Calculated properties

* GeO4Si(100) slab [P-421m], 6.5 Å slab: HSE06@PBE computed smallest valence-to-conduction band gap at the same k-point 4.798 eV
* 3C-silver(111) slab, 7.2 Å slab: DFT-LDA (remark: doubtful) DOS near E_F (about ±0.2 eV) 0.295 states/eV per atom
* boron nitride [P-6m2], ultrathin sheet, 3-layer: r²SCAN electron affinity (EA) 1.01 eV; vs experiment: BN (cubic, F-43m): electron affinity = -0.3 eV
* BaCaF4(11-20) slab [R-3m], 6.2 Å slab: PW91 (remark: doubtful: it includes the strain energy of another functional's geometry) specific surface energy 0.38 J/m^2
* In2SSe [P-3m1], ultrathin sheet, 3-layer: PBE+D3(BJ)-ATM (remark: doubtful) electron affinity (EA) 4.88 eV
* Co4NbTi [F-43m], point defect V_{Co}^0, supercell of 24 atoms: GGA-PBEsol DOS near E_F (about ±0.4 eV) 1.469 states/eV per atom
* rock-salt indium nitride [Fm-3m]: r²SCAN mean atomic volume 12.7 A^3/atom; vs experiment: InN (P63mc): volume = 15.39 Å³/atom (diffraction)
* S3SeSn2 [P3m1], point defect V_{S}^0 (site 1 of 3), supercell of 24 atoms: PBE+D3(BJ) average outward displacement of the defect's nearest neighbors 0.021 Å, maximum host-atom displacement 0.671 Å
* AlAuGa(110) slab [F-43m], 6.4 Å slab: PBEsol+D3(BJ) (remark: doubtful: it includes the strain energy of another functional's geometry) specific surface energy 1.56 J/m^2
* BrIKRb [R3m]: DFT-LDA length of lattice vector a 4.759 Å, lattice constant c 23.49 Å
* FeCl2 [R-3m], sheet, 1 layer: rev-vdW-DF2 E_vac − E_F 5.69 eV
* Cl2P2TiZr [Pm]: DFT-LDA (remark: doubtful) harmonic mean of the directional hole effective masses 1.242 m0
* LiNaO6Ta2 [R3]: revPBE harmonic mean of the directional hole effective masses 2.574 m0
* CdSb2Sn [R3m], point defect Sc_{Sn}, 1 in every 7 substituted: r²SCAN DOS near E_F (about ±0.4 eV) 0.219 states/eV per atom
* tin dioxide, (110)-oriented film, approx. thickness 7 Å, Hf instead of the outermost Sn: DFT-LDA computed smallest valence-to-conduction band gap at the same k-point 1.624 eV
* β-gallium oxide(100) slab, 17.9 Å slab: HSE06@PBE computed smallest valence-to-conduction band gap at the same k-point 3.946 eV; vs experiment: bulk Ga2O3 (β, C2/m): smallest direct gap = 4.9 eV (ARPES)
* Ge11AsSi4 [P3m1], far pair: GGA-PBEsol (remark: doubtful) pair binding energy (negative = bound) 0.004 eV
* ZrTiSi2 [P21/m], neutral Ti vacancy, 32-atom cell: DFT-LDA DOS near E_F (about ±0.4 eV) 0.446 states/eV per atom
* Co4Ge3Si [R3], point defect Fe_{Co} (next to 6 Co, 6 Ge and 1 Si), -1% (0001) biaxial strain ({111} of the parent cubic lattice), 25% Fe-doped: HSE (remark: doubtful: the moment doesn't fit the electron count, so bands are partly filled on this k-mesh) computed electronic gap between occupied and empty levels 0.000 eV, total spin moment m_s of the cell 1.669 Bohr magnetons, maximum local spin moment 1.434 Bohr magnetons
* GaIn2Sb3(11-20) slab [P3m1], 9.0 Å slab: GGA-PBEsol electron affinity (EA) 3.95 eV
* LiO2Ti, (001)-oriented film, approx. thickness 8 Å, In instead of the outermost Ti: optB88-vdW E_vac − E_F 3.93 eV
* M'-yttrium tantalate(010) slab, 11.1 Å slab: DFT-LDA ionization potential 7.68 eV
* kyanite (Al2O5Si), point defect V_{Si}^0 (site 1 of 2), supercell of 32 atoms: LAK total spin moment m_s of the cell 4 Bohr magnetons, maximum local spin moment 0.757 Bohr magnetons
* Ag2AlCu2 [I4mm]: LAK DOS near E_F (about ±0.4 eV) 0.251 states/eV per atom
* HfO8Ti2Zr [Cm], point defect Al_{Ti} (site 1 of 2), 1 in every 6 substituted: PBE+U total spin moment m_s of the cell 1 Bohr magnetons, maximum local spin moment 0.233 Bohr magnetons
* zinc silicate(110) slab [I-42d], 12.4 Å slab: GGA-PBE computed band gap 2.26 eV; vs experiment: bulk Zn2SiO4 (willemite, R-3): band gap = 5.4 eV
* Cd3Pd(111) slab [Pm-3m], 7.2 Å slab: GGA-PBEsol specific surface energy 0.77 J/m^2
* zinc-blende SiGe [F-43m], (110) surface, 7.9 Å film, hydrogen-capped: PBE0@PBE computed band gap 2.61 eV; vs experiment: Si0.5Ge0.5 (alloy, amorphous): optical gap = 1.45 eV (film, hydrogenated a-Si,Ge:H, about 50 at.% Ge, glow discharge, Tauc plot)
* C15 Laves phase BaPd2 [Fd-3m], point defect N_{i}^0, supercell of 24 atoms: GGA-PBEsol (remark: doubtful) DOS near E_F (about ±0.4 eV) 0.312 states/eV per atom
* GePd6Si2 [P-6]: GGA-PBEsol density 9.964 g cm⁻³, mean nearest-neighbour distance 2.477 Å, length of lattice vector a 6.555 Å, lattice constant c 3.436 Å, average distance between Ge and its 9 nearest neighbours 2.640 Å, average distance between Si and its 9 nearest neighbours 2.505 Å
* B2Te5 [I4/m], (100) surface, 7.6 Å film: PBEsol+D3(BJ) ionization potential 4.67 eV
* ZnSnN2 [P-6m2]: GGA-PBE mean atomic volume 13.2 A^3/atom